DFT results

rVV10 predicts that Ge2SSe in R3m has a minimum optical phonon frequency ω_min at the Γ point (imaginary modes negative) of 50.23 cm-1. PBE0 predicts that Ba2 La2 O5 in P2₁/c (-0.75% equibiaxial strain in (001)) (remark: doubtful: the step to a band edge, which was taken from another method's bands, may not hold here) has a computed Eg of 6.0 eV. MACE-MPA-0 (machine-learned potential) gives Au1 Na1 Se2 in C2/m a minimum optical phonon frequency ω_min at the Γ point (imaginary modes negative) of 68.12 cm-1. PET-OMat-S (machine-learned potential) gives As2 Au2 Ba1 Pb1 in P3̄m1 a GH of 25.70 GPa, a Young's modulus (Voigt–Reuss–Hill average) of 66.90 GPa, an elastic stiffness coefficient c11 of 111.1 GPa, an elastic stiffness coefficient c12 of 56.93 GPa, an elastic stiffness coefficient c13 of 33.63 GPa and an elastic stiffness coefficient c33 of 64.82 GPa. PBEsol gives Ge1 Mn2 Rh3 in P3̄m1 (pressure: 3 GPa) a mean density of states in a window of roughly ±0.2 eV centred on EF of 0.309 states/eV per atom, a DOS spin polarization near EF of 55.61 %, a max. atomic spin moment ms of 3.590 Bohr magnetons, a magnetocrystalline anisotropy K per atom (K > 0 for an easy axis) of 0.023 meV atom⁻¹, a MAE per unit volume (positive for easy-axis anisotropy) of 0.280 MJ/m³ and a μ_orb of the most magnetic element of 0.022 Bohr magnetons. r2SCAN gives Pb1 Ti5 in Cmmm a mean density of states in a window of roughly ±0.2 eV centred on EF of 1.124 states/eV per atom. SevenNet-0 (machine-learned potential) gives α-UO3 in P-3m1 a V/N of 13 Å^3/atom. As measured, UO3 (Pm-3m) has a volume of 18.06 Å³/atom (diffraction). PBEsol predicts that cesium hexafluoroosmate(V) in R3̄m (ε_[11̄00] = +1%, uniaxial) has a max. atomic spin moment ms of 2.074 Bohr magnetons. B3PW91 predicts that zinc cyanamide in R3̄m has a V/N of 11 Å^3/atom. In the lab, ZnCN2 (I-42d) shows a volume of 13.16 Å³/atom (293 K, diffraction). r2SCAN predicts that Ba1 Mn3 O4 in Cmmm has a ΔEf of -2.0 eV atom⁻¹. LDA predicts that PdCu8 in I4/mmm (-1.2% uniaxial strain along [001]) (remark: doubtful: the k-mesh, or the interpolation on it, may be too coarse) has a mean density of states in a window of roughly ±0.2 eV centred on EF of 0.296 states/eV per atom. r2SCAN+D3(BJ) predicts that ordered Hf₀.₅Zr₀.₅SeTe in P3̄m1 (+1% equibiaxial strain in (0001)) has a unit-cell parameter a of 3.911 angstrom, a lattice parameter c of 25.82 angstrom, a ρ_calc of 6.631 g/cc, a mean nearest-neighbour distance of 2.754 angstrom, a distance from tellurium to the closest atom in its first coordination shell of 2.889 angstrom and a d_max from Te to its first coordination shell of 2.915 angstrom. PBEsol+DMFT predicts that As4 Fe2 Mn1 Mo1 in Pm has a long-time d-shell moment in the paramagnet (maximum over sites) of 2.811 Bohr magnetons and a maximum instantaneous local moment of a d shell of 3.148 Bohr magnetons. HSE06+D3 gives C₆H₆N₄O₂ in P1̄ (+1.5% equibiaxial strain in (001)) a V/N of 9 Å^3/atom. Experiment gives unstrained C6H6N4O2 (P-1) a volume of 9.31 Å³/atom (153 K, diffraction). PET-OMat-S (machine-learned potential) predicts that Co4 Fe1 Ga3 in P4/mmm has a ΔEf of -0.2 eV atom⁻¹. MACE-MPA-0+D3(BJ) (machine-learned potential) gives F1 H6 N1 Si1 in R3m (pressure: 0.5 GPa) a V/N of 10 Å^3/atom. PBEsol predicts that D019 Fe₃Ge (-2.4% equibiaxial strain in (0001)) (remark: doubtful) has a strain energy Es of 19.56 meV atom⁻¹. SCAN+rVV10 gives Co2 Ge3 W1 in P4̄m2 (using the Co₂WSi₃ cell parameters) a computed Eg of 0.0 eV. optB88-vdW gives AlB2-type WB2 in P6/mmm a V/N of 9 Å^3/atom. Experiment gives it a volume of 8.03 Å³/atom (diffraction). r2SCAN gives Ni1 Si2 Ti1 Y2 in P4̄m2 a V/N of 19 Å^3/atom. TPSS predicts that Sc4In3N7 in I4mm has a computed Eg of 0.3 eV. OFR2 gives Au1 Cu1 Ga2 La1 in P4/nmm (remark: doubtful: it includes the strain energy of another functional's geometry) a ΔEf of -0.6 eV atom⁻¹. r2SCAN+rVV10 predicts that Ag1 Cu1 Se6 in C2/m (under biaxial strain of +2% in the (100) plane, other dimensions fixed) has a computed Eg of 0.0 eV. HSE06+D3 gives p-chloranil (C₆Cl₄O₂) (+3% equibiaxial strain in (001)) a d_max from Cl to its first coordination shell of 1.686 angstrom and an out-of-plane strain normal to (001) of -2.924 %. PET-OMAD-S (machine-learned potential) gives Al3 Cu3 Mo1 Nb1 in Pmm2 a V/N of 14 Å^3/atom. PBEsol predicts that Cd1 N1 Ta3 in Cmcm has an elastic Debye temperature θD of 332.2 K. r2SCAN predicts that Cu2 La2 O5 in P4₂/m has a unit-cell parameter a of 6.633 angstrom, a lattice parameter c of 5.555 angstrom, a ρ_calc of 6.588 g/cc and a mean nearest-neighbour distance of 2.099 angstrom. PBEsol gives ordered Mg₀.₆Hg₀.₄S₀.₂Te₀.₈ in R3m a ΔEf of -0.6 eV atom⁻¹. MACE-MPA-0 (machine-learned potential) predicts that Cu1 Ni4 Rh5 in P4/mmm has a minimum optical phonon frequency ω_min at the Γ point (imaginary modes negative) of 59.06 cm-1. r2SCAN+rVV10 predicts that C₄H₈N₂O₂Se in P1̄ (remark: doubtful) has a mh* (harmonic average over directions) of 3.429 mₑ. PBEsol predicts that Co1 Ru1 Sc4 in I422 (pressure: 4 GPa) has a mean density of states in a window of roughly ±0.2 eV centred on EF of 1.012 states/eV per atom, a GH of 28.01 GPa, a Young's modulus (Voigt–Reuss–Hill average) of 77.63 GPa, an elastic stiffness coefficient c11 of 168.9 GPa, an elastic stiffness coefficient c12 of 103.7 GPa and an elastic stiffness coefficient c13 of 70.55 GPa. PET-OMat-S (machine-learned potential) gives Ta6 W1 in I4/mmm a bulk modulus B of 195 GPa.